Formula & Space group & System & Theory & Remark & Result & expt. \\
\hline
ordered Ta0.5Nb0.5W3 & P4/mmm, No. 123 & - & PET-OMat-S (machine-learned potential) & - & bulk modulus B 266 GPa & - \\
MgPb2S2Se & I4/mmm & at 2 GPa & r2SCAN & - & atomic volume 24.0 Å3/atom & - \\
BaSrPtO3 & C2/m, No. 12 & - & r²SCAN+rVV10 & - & electron band mass 0.42 m0 & - \\
ScZrAu6 & P4/mmm, No. 123 & - & vdW-DF3-opt1 & - & theoretical energy gap 0.00 eV & - \\
LuScGe2O7 & C2, No. 5 & - & HSE06 & - & theoretical smallest direct gap 5.939 eV & - \\
YSAt & P21/m & - & HSE03 & - & theoretical smallest direct gap 3.714 eV & - \\
Co2AgGa2 & P-3m1, No. 164 & - & HSE06 & doubtful; without LO-TO splitting & ω_max(Γ) 255 cm-1 & - \\
La2PtPdP2 & P-6m2 & - & LDA & - & heat of formation -1.38 eV/atom & - \\
CaIrCuZn & R3m, No. 160 & - & HSE06 & - & theoretical energy gap 0.00 eV & - \\
Sr2Sn4Te5S & C2/m, No. 12 & - & r2SCAN & doubtful & static refractive index n(0) averaged over directions 4.388 & - \\
rhombohedral V2O3 & - & uniaxially strained by +0.8% along [0001] & r2SCAN & - & mean density of states in a window of roughly ±0.2 eV centred on EF 0.494 states/eV per atom; electron spin polarization in an energy window around EF 100 %; maximum spin magnetic moment on a single atom 1.660 μB; strain-induced change in total energy 0.397 meV atom⁻¹; uniaxial stress (tension positive) 1.840 GPa & unstrained V2O3 (R-3c): ordered moment 1.2 μB (for V) \\
BaAgO2 & Cmmm, No. 65 & - & PBEsol & - & atomic volume 16.3 Å3/atom & - \\
VCr & Pm-3m, No. 221 & in the unit cell of VMo & mBEEF & - & mean density of states in a window of roughly ±0.2 eV centred on EF 1.287 states/eV per atom; Fermi velocity averaged over the Fermi surface 3.706 10⁵ m/s; maximum spin magnetic moment on a single atom 0.012 μB & - \\
ZrV2Mo3 & Cmmm, No. 65 & - & PET-MAD-S 1.6 (machine-learned potential) & - & modulus of rigidity (Hill average) 45.68 GPa; Young's modulus (Voigt–Reuss–Hill average) 124.6 GPa; Hill-averaged Poisson ratio 0.364; longitudinal wave speed cL in a polycrystal 5.054 km s⁻¹; transverse elastic wave velocity in the polycrystal 2.336 km s⁻¹; Debye temperature derived from elastic moduli 311.5 K & - \\
VWIr2 & Cmmm, No. 65 & - & PBEsol & - & atomic volume 14.1 Å3/atom & - \\
Pt2Cd & P-3m1 & on the lattice of Pt2Ag & r2SCAN & - & 300 K lattice-scattering resistivity in the basal plane 4.255 micro-ohm cm; phonon-limited resistivity along the c axis at 300 K 10.36 micro-ohm cm; dimensionless electron–phonon coupling λel-ph 0.221; electron mean free path at 300 K 17.42 nm & - \\
Na2CdSiS2Se2 & Fmm2, No. 42 & - & r2SCAN & - & heat of formation -0.97 eV/atom & - \\
Hf3Pt2SSe9 & P3m1, No. 156 & - & r²SCAN+rVV10 & - & atomic volume 23.6 Å3/atom & - \\
BiSeCl & P3m1, No. 156 & - & PBEsol+D3 & doubtful: it relaxed to a cell whose proportions differ from the given one's by over 8% & lowest Γ-point phonon frequency excluding acoustic modes (imaginary reported as negative) 112.1 cm-1 & - \\
MgMn5SSe5 & Cm, No. 8 & in the unit cell of Ca5MgSSe5 & r2SCAN & - & total magnetic moment per atom 2.08 μ_B/atom & - \\
Cu3Si & Pm-3m, No. 221 & in the unit cell of Ni3Si & PBEsol & - & electrical resistivity at 300 K 3.4 micro-ohm cm & Cu3Si (phase not stated): resistivity 53 μΩ cm (film, 293 K) \\
MgCu2SiS3Se & Cm, No. 8 & - & HSE06 & - & theoretical smallest direct gap 2.679 eV & - \\
Cs2Zn2AsSb & P-6m2 & - & PBEsol & - & modulus of rigidity (Hill average) 17.72 GPa; Young's modulus (Voigt–Reuss–Hill average) 44.16 GPa; C11 70.17 GPa; C12 28.35 GPa; C13 8.38 GPa; C33 44.03 GPa & - \\
TiNbVW & F-43m, No. 216 & - & HSE06 & without LO-TO splitting & ω_max(Γ) 228 cm-1 & - \\
Ba2OsBiO6 & R-3 & -0.75% uniaxial strain along [1-100] & SOGGA & not the ground state; doubtful: the cells may differ in a second way, such as a distortion that only some of them made, so their differences needn't come from the stated change & strain-induced change in total energy 0.935 meV atom⁻¹; uniaxial stress (tension positive) 1.609 GPa & - \\
CaAg & Cmcm, No. 63 & - & PBEsol & - & heat of formation -0.31 eV/atom & formation enthalpy -56 kJ/mol (alpha-TlI type, solution calorimetry) \\
ordered Si0.1Ge0.9 & I-4m2, No. 119 & uniaxially strained by -0.8% along [110] & LDA & - & strain-induced change in total energy 0.466 meV atom⁻¹; uniaxial stress (tension positive) -0.862 GPa & - \\
BeCd2Zn2Te5 & Imm2, No. 44 & - & PBEsol & - & theoretical smallest direct gap 1.161 eV & - \\
Ti2IrN & R-3m, No. 166 & - & rev-vdW-DF2 & - & mean density of states in a window of roughly ±0.2 eV centred on EF 0.718 states/eV per atom; Fermi velocity averaged over the Fermi surface 3.693 10⁵ m/s & - \\
SrRuNiO6 & P312, No. 149 & - & r2SCAN & - & mass density 4.905 g/cm³; average nearest-neighbor distance 1.932 Å; a-axis length 4.997 Å; cell parameter along the c axis 5.375 Å; mean bond length between the Sr site and its 6 nearest neighbours 2.514 Å & - \\
LiAgAl2Te4 & I-4 & - & LDA & - & heat of formation -0.49 eV/atom & - \\
CeAu2Cd & Fm-3m & - & LDA & doubtful & Fermi velocity averaged over the Fermi surface 1.886 10⁵ m/s & - \\